DFT results

Al2Ni3Ti3 (Pm), uniaxial strain ε = +1% along [001]; DFT-PBEsol; calculated band gap: 0.0 eV
chalcopyrite silver aluminium diselenide, under biaxial strain of -4.5% in the (100) plane; DFT-r2SCAN; calculated band gap: 1.8 eV [experiment: unstrained AgAlSe2 (I-42d): band gap = 2.55 eV]
Hg3CdBr8 (P-42m); SCAN; calculated band gap: 1.8 eV
Ga4P3As (P-4m2), -0.8% biaxial strain in the (001) plane; r2SCAN+D3(BJ); calculated band gap: 1.7 eV [experiment: GaP0.75As0.25 (alloy, F-43m): band gap = 2.12 eV (300 K, indirect, single-crystal epitaxial film, optical measurement)]
HfZrSiGeTe8, sheet, +2% uniaxial strain along a shortest lattice vector, other dimensions held; DFT-PBE; calculated band gap: 0.9 eV
Ir2MgO4 (Fd-3m); HSE06@PBE; calculated band gap: 2.7 eV
ZnCuFeMo (P4mm); WC; calculated band gap: 0.0 eV
Mn3RhN (Pm-3m), at 6 GPa; DFT-PBEsol; calculated band gap: 0.0 eV
10H-ZnS (P63mc), +3% biaxial strain in the (10-10) plane, other dimensions held; DFT-PBE; calculated band gap: 1.7 eV [experiment: unstrained ZnS (β, F-43m): band gap = 3.6 eV (0 K)]
Al2Sc3N5 (R-3m), biaxially strained by +2% in the (11-20) plane, cell otherwise fixed; DFT-PBE; calculated band gap: 0.4 eV
WMoO6, sheet, +1.6% biaxial strain in its plane; TPSS (remark: doubtful: so small a gap may close between the k-points); calculated band gap: 0.1 eV
t-zirconium(IV) oxide; HSE06@PBE; calculated band gap: 6.1 eV [experiment: band gap = 5.8 eV (tetragonal)]
Al4Ti8CN3 (P-3m1); DFT-PBEsol; calculated band gap: 0.0 eV
TiMgGeO5 (Amm2), under biaxial strain of +1.5% in the (100) plane; HSEsol; calculated band gap: 4.2 eV
In3As2Sb (P3m1); PBE0 (remark: doubtful: the run may have ended in a false, metastable or unconverged electronic or spin state); calculated band gap: 0.0 eV
AlGa2As3 (I-4m2), constrained to the In2AlAs3 lattice; PBEsol+D3(BJ); calculated band gap: 0.0 eV